DFT results

Within HSE03, O5 Ta2 in Pmmn ((001) biaxial strain, ε = -3%) is found to have a calculated Eg of 4.14 eV. When unstrained O5 Ta2 (phase not stated) is measured, the band gap is 4.2 eV (300 K).
Within MACE-MPA-0 (machine-learned potential), Al3 Bi2 Ga1 P2 in R3m ((0001) biaxial strain, ε = -0.75%) is found to have a strain energy Es of 0.842 meV/atom and an average in-plane stress (tensile positive) of -0.682 GPa.
Within PET-OMAD-S (machine-learned potential), In4GaAs5 in Imm2 is found to have a lowest zone-center optical phonon frequency (negative if imaginary) of 42.93 cm-1.
Within r2SCAN, Au3 Cu1 La2 in Pmm2 is found to have an E_f of -0.75 eV atom⁻¹.
Cu1 In3 La4 in Pmm2 was studied in PBEsol, where its density of states within about 0.2 eV of the Fermi energy equals 1.051 states/eV per atom.
Mo5Sn in Cmmm was studied in PBEsol+DMFT, where its calculated Eg equals 0.00 eV.
Within r2SCAN, Al4 As1 P2 Sb1 in Pmm2 is found to have an effective mass of electrons of 0.28 m_0.
Within rVV10, Bi1 In2 Sb1 Te6 in Pm ((001) biaxial strain, ε = +1.5%) is found to have a calculated Eg of 0.00 eV.
Fe5 Mn1 P1 in P4/mmm was studied in PBEsol (remark: doubtful; without LO-TO splitting), where its highest Γ-point phonon frequency equals 423 cm-1.
Within HSE06, As1 Cu3 in Pm-3m is found to have an atomic volume of 24.2 Å^3/atom. As measured, As1 Cu3 (P-3c1) has a volume of 13.48 Å³/atom (diffraction).
Within HSE06, Ag2 Ga1 Lu1 Se2 Te2 in C2 is found to have a crystallographic density Dx of 5.958 g/cc, an average distance from each atom to its closest neighbor of 2.586 angstrom, an a of 8.775 angstrom, a b-axis lattice constant of 12.37 angstrom, a c lattice constant of 6.244 angstrom and a conventional unit cell angle β of 134.1 deg.
F3 Mn1 in Pm-3m was studied in optB88-vdW, where its density of states within about 0.2 eV of the Fermi energy equals 0.138 states/eV per atom, its degree of spin polarisation around EF equals 100 % and its maximum site-projected spin moment equals 3.674 μ_B. As measured, F3 Mn1 (monoclinic, C2/c) has an ordered moment of 4 μB (for Mn, neutron diffraction).
Co1 Ge1 Ni1 Si3 in R3m (+1.6% [0001] uniaxial strain) was studied in r2SCAN, where its a equals 3.799 angstrom, its c lattice constant equals 19.11 angstrom, its crystallographic density Dx equals 5.724 g/cc, its average distance from each atom to its closest neighbor equals 2.314 angstrom, its minimum first-shell distance around Ni equals 2.349 angstrom and its distance from Ni to its farthest first-shell neighbor equals 2.518 angstrom.
Within PBEsol, Hf3PbO8 in P-43m is found to have a total (electronic + ionic) dielectric constant of 33.4.
Within LAK, As1 Ga4 P2 Sb1 in I-4 is found to have a calculated Eg of 1.51 eV.
Within PBEsol, Au1 Cu2 Hf3 In3 Pd3 in Imm2 is found to have an atomic volume of 17.0 Å^3/atom.